Simulation summary

SnGe2Te3 in Cm
functional: DFT (LDA)
computed electronic band gap: 0.30 eV

LaN in P63/mmc, on the lattice of YN
functional: TASK
computed electronic band gap: 0.00 eV

NiCu4Al5 in P4/mmm, tetragonal
functional: DFT-HSE06
computed electronic band gap: 0.00 eV

silicon (Si) in C2/m, monoclinic, under uniaxial strain of -1% in the [100] direction
functional: DFT-r2SCAN
computed electronic band gap: 0.38 eV
observed: unstrained Si (diamond cubic, Fd-3m): band gap 1.1 eV

Be2CdPbSe4 in I-4
functional: DFT-HSE06
computed electronic band gap: 1.40 eV

K2ScInI4Br2 in P-1, triclinic
functional: DFT-r2SCAN
computed electronic band gap: 2.19 eV

AgCuInGaTe4 in I-4, tetragonal
functional: DFT-HSE06
computed electronic band gap: 1.09 eV

MgAu2F8 in C2/m, monoclinic
functional: PBE0
computed electronic band gap: 4.43 eV